{"compound": "kotulskite (PdTe)", "method": "hybrid DFT (HSE06)", "density of states within about 0.2 eV of the Fermi level [states/eV per atom]": 0.396, "mean Fermi velocity [10⁵ m/s]": 7.301}
{"compound": "Rh3ScY2 (110) surface", "space_group": "P4/mmm, tetragonal", "system": "9.3 Å thick film", "method": "DFT (r2SCAN)", "work function [eV]": 3.68}
{"compound": "Ge5N8Si", "space_group": "Pm, monoclinic", "system": "neutral missing Ge atom (site 3 of 5), 28 atoms/cell", "method": "DFT (r2SCAN)", "net spin moment of the cell [μB]": 4}
{"compound": "CoFeMn2", "space_group": "R3m, rhombohedral", "method": "DFT-PBEsol", "density of states within about 0.2 eV of the Fermi level [states/eV per atom]": 1.492, "mean Fermi velocity [10⁵ m/s]": 2.598, "spin polarisation near the Fermi level [%]": 3.68, "largest spin moment on one atom [μB]": 0.905}
{"compound": "Ag4Br3I", "space_group": "I-42m, tetragonal", "system": "neutral missing Br atom (site 1 of 2), 32-atom simulation cell, with respect to the elemental phases", "method": "DFT (r2SCAN)", "formation energy [eV]": 2.74}
{"compound": "IrAl3", "space_group": "P63/mmc", "system": "Sb substituting for Ir, 25% Sb", "method": "WC", "density of states within about 0.4 eV of the Fermi level [states/eV per atom]": 0.269}
{"compound": "C2S5SeTl4", "space_group": "C2, monoclinic", "method": "DFT (r2SCAN)", "remark": "doubtful", "hole mass (harmonic mean over directions) [m_e]": 1.338}
{"compound": "CoPt2Rh (11-20) surface", "space_group": "R-3m, rhombohedral", "system": "6.7 Å thick film", "method": "HSEsol", "remark": "doubtful: it includes the strain energy of another functional's geometry", "surface energy [J/m2]": 2.26}
{"compound": "RuCu5", "space_group": "C2/m", "system": "(100) surface, 11.5 Å film", "method": "DFT (r2SCAN)", "mean distance to the nearest neighbour [Å]": 2.484, "distance between the film's outermost nuclei [Å]": 10.10, "shortest distance between two atoms [Å]": 2.456}
{"compound": "Al2B3N5", "space_group": "Imm2", "system": "Ge substituting for B (site 2 of 2), 1 in 15", "method": "hybrid DFT (HSE06)", "computed widest gap near the Fermi level [eV]": 4.129, "computed gap between filled and empty levels [eV]": 0.000}
{"compound": "O6PoPtSr", "space_group": "P312, trigonal", "method": "DFT-PBEsol", "bulk modulus [GPa]": 93}
{"compound": "Ni3Ru4 (001) surface", "space_group": "C2/m, monoclinic", "system": "22.8 Å thick film", "method": "DFT (LDA)", "computed band gap [eV]": 0.00}
{"compound": "wolframite-type ScNbO4", "space_group": "P2/c", "system": "(010) surface, 17.0 Å film", "method": "hybrid DFT (HSE06)", "computed smallest direct gap [eV]": 5.267, "measured": "bulk ScNbO4 (monoclinic wolframite-type, P2/c): band gap 4.8 eV (powder, UV-vis diffuse reflectance)"}
{"compound": "CuPd3Pt2", "space_group": "P4/mmm, tetragonal", "system": "neutral missing Pt atom, 54 atoms/cell", "method": "hybrid DFT (HSE06)", "density of states within about 0.4 eV of the Fermi level [states/eV per atom]": 0.835}
{"compound": "Ag2Ni3Rh", "space_group": "P1, triclinic", "method": "DFT (r2SCAN)", "remark": "doubtful: the cells may differ in a second way, such as a distortion that only some of them made, so their differences needn't come from the stated change", "density of states within about 0.4 eV of the Fermi level [states/eV per atom]": 0.916, "spin polarisation near the Fermi level [%]": -55.39, "largest spin moment on one atom [μB]": 0.816}
{"compound": "Ag2Au6Ge (010) surface", "space_group": "Cmmm, orthorhombic", "system": "7.0 Å thick film", "method": "r2SCAN+SOC", "work function [eV]": 4.89}